Compound & Space group & Case & Functional & Electronic dielectric constant & experimental value \\
\hline
chalcopyrite zinc silicon arsenide & - & - & LDA & 12.9 & electronic permittivity = 10.308 (in the basal plane) \\
CoBaF$_4$ & Cmc2$_1$ & - & revPBE & 2.70 & - \\
chalcopyrite ZnGeP2 & I-42d & on the r2SCAN+D4 structure & r²SCAN & 10.5 & electronic permittivity = 10.07 (chalcopyrite) \\
thenardite (anhydrous sodium sulfate) & - & - & HSE & 2.12 & - \\
Ti$_4$CdCu$_3$O$_{12}$ & Im$\bar{3}$ & - & HSE06+D3 & 5.95 & - \\
α-SnS & Pnma & - & r²SCAN0 & 9.39 & electronic permittivity = 14 (single crystal, along c, 300 K, oscillator fit to polarised far-infrared reflectivity) \\
zinc-blende ZnS & F-43m & - & r²SCANh & 5.19 & electronic permittivity = 5.07 (zincblende) \\
rock-salt cesium fluoride & - & geometry: r2SCAN & r²SCAN with independent particles and r²SCAN's gap & 2.42 & electronic permittivity = 2.16 \\
spinel cadmium indium sulfide & - & geometry optimized at the r²SCAN-D4 level & r²SCAN & 6.35 & electronic permittivity = 6.5 \\
NaCl-type potassium bromide & - & - & r²SCAN+D3 & 2.48 & electronic permittivity = 2.33 (NaCl type) \\
spinel cadmium chromite & Fd$\bar{3}$m & - & revPBE+D3 & 6.01 & electronic permittivity = 4.6 (cubic spinel, single crystal, infrared reflectivity fit) \\
ZnEr$_2$BaO$_5$ & Pnma & - & r²SCAN & 4.18 & - \\
brucite magnesium dihydroxide & - & - & r²SCAN0 & 2.38 & electronic permittivity = 2.5 (brucite, single crystal, along c, square of measured refractive index) \\
rock-salt barium sulphide & Fm$\bar{3}$m & - & revPBE & 4.60 & electronic permittivity = 4.64 (rock-salt) \\
In$_2$Te$_3$ (diindium tritelluride) & Imm2 & - & r²SCAN & 8.72 & - \\
seligmannite (CuPbAsS$_3$) & - & geometry: r2SCAN & r²SCAN with independent particles and HSE06's gap & 7.91 & - \\